{"compound": "rhombohedral Cu3VS3Se", "space_group": "R3m, no. 160", "system": "+1.5% strain along [11-20], no Poisson relaxation", "method": "DFT-HSE06", "calculated direct band gap [eV]": 2.289, "total energy per atom referenced to zero strain [meV per atom]": 0.932, "longitudinal stress in uniaxial tension (+) or compression (−) [GPa]": 0.963}
{"compound": "alpha-TeO2", "system": "+2.4% strain along [100], no Poisson relaxation", "expt.": "unstrained TeO2 (alpha-TeO2 (paratellurite), P41212): smallest direct gap 3.79 eV (powder, diffuse reflectance spectroscopy)", "method": "DFT-HSE06", "calculated direct band gap [eV]": 4.173}